Hf2 O8 Ti1 W1 (space group Pmmm, #47) by HSE => maximum spin magnetic moment on a single atom 1.666 μ_B
Cl6 Rb2 W1 (space group Fm-3m, #225) by GGA-PBE => DOS within ~0.2 eV of EF 1.325 states/eV per atom
Ni2GeSi (space group P21/m), at 4 GPa by RPBE => theoretical bandgap energy 0.00 eV
Ca2ZnN2 (space group I4/mmm), -1.2% uniaxial strain along [110] by GGA-PBE (remark: doubtful) => static relative permittivity 15.9
Ag5 Cu1 Sn2 (space group Pmm2, #25), +3% uniaxial strain along [100] by GGA-PBE (remark: doubtful) => ΔE vs. the undeformed cell 2.915 meV atom⁻¹
AgCrSeTe (space group R3m), +1.5% biaxial strain in the (0001) plane by GGA-PBEsol => cell volume per atom 26.3 Å3/atom
ordered NaCl0.5Br0.5 (space group R-3m, #166), +2% biaxial strain in the (10-10) plane by GGA-PBE => lowest ω_opt(Γ) (< 0 if imaginary) 76.86 1/cm, mean high-frequency relative permittivity 2.646, orientationally averaged refractive index in the long-wavelength limit 1.627
Pt2 S8 Sn1 Ti1 (space group C2/m, #12), +3.6% biaxial strain in the (001) plane, other dimensions held by MACE-MPA-0 (machine-learned potential) => ΔE vs. the undeformed cell 15.34 meV atom⁻¹, mean in-plane stress (negative in compression) 3.002 GPa
Ca2 F8 Pb1 Sn1 (space group P4mm, #99) by PBE+D3(BJ) => lattice constant a 4.335 Å, lattice parameter c 9.838 Å, ρ 5.013 g/cm3, average distance from each atom to its closest neighbor 2.262 Å
rutile (TiO2), -3% biaxial strain in the (100) plane by GFN1-xTB (tight binding) => theoretical bandgap energy 1.47 eV [experimental value: unstrained TiO2 (rutile, P42/mnm): band gap 3.0 eV (direct)]
Bi1 Sb1 Se1 Te2 (space group R3m, #160) by PBE+D3 (remark: doubtful: the gap is so narrow that the bands may be crossed or inverted) => theoretical bandgap energy 0.12 eV
Ag1 Co3 (space group Pmmm, #47), -1.5% biaxial strain in the (001) plane by r²SCAN => magnetic moment 1.37 μB per atom
ScAlGa2O6 (space group Cm) by MACE-MPA-0 (machine-learned potential) => formation energy from the elements -2.64 eV atom⁻¹
ordered ZnS0.5Se0.5 (space group R3m, #160) by GGA-PBEsol => ρ 4.827 g/cm3, average distance from each atom to its closest neighbor 2.350 Å, lattice constant a 3.888 Å, lattice parameter c 19.07 Å, mean distance between the zinc site and the 4 closest atoms 2.383 Å
ordered W0.5Mo0.5O3 (space group Pm, #6), +3% biaxial strain in the (001) plane by rVV10 => cell volume per atom 13.1 Å3/atom
ordered In0.5Al0.5ScO3 (space group R3, #146), +1.5% biaxial strain in the (0001) plane by DFT-LDA => theoretical direct band gap 3.397 eV
SnSi4C5 (space group R3m), +3% biaxial strain in the (0001) plane, other dimensions held by PET-OMAD-S+D3(BJ) (machine-learned potential) => ΔE vs. the undeformed cell 30.30 meV atom⁻¹, mean in-plane stress (negative in compression) 13.54 GPa
Hf1 Se6 Ti1 Zr1, 2D form, -0.75% biaxial strain in its plane by HSE (remark: doubtful: the step to a band edge, which was taken from another method's bands, may not hold here) => CBM depth below vacuum 5.01 eV
In4 Nd1 Ni1 (space group Cmcm, #63) by GGA-PBE => lattice constant a 4.482 Å, b 16.86 Å, lattice parameter c 7.288 Å
B3 Ga2 N6 Y1 (space group P3m1, #156) by HSE => theoretical direct band gap 2.204 eV
CuWO4 (space group P-1) by mBJ => maximum spin magnetic moment on a single atom 0.811 μ_B [experimental value: ordered moment 0.67 μB (for Cu)]
In4Se3S (space group Cm) by rev-vdW-DF2 => me* 0.07 m0
cotunnite (PbCl2), +3% biaxial strain in the (001) plane by GGA-PBEsol => ΔE vs. the undeformed cell 6.706 meV atom⁻¹, mean in-plane stress (negative in compression) 1.399 GPa
baddeleyite (ZrO2), +2% biaxial strain in the (001) plane by GGA-PBEsol (remark: doubtful) => me* 1.49 m0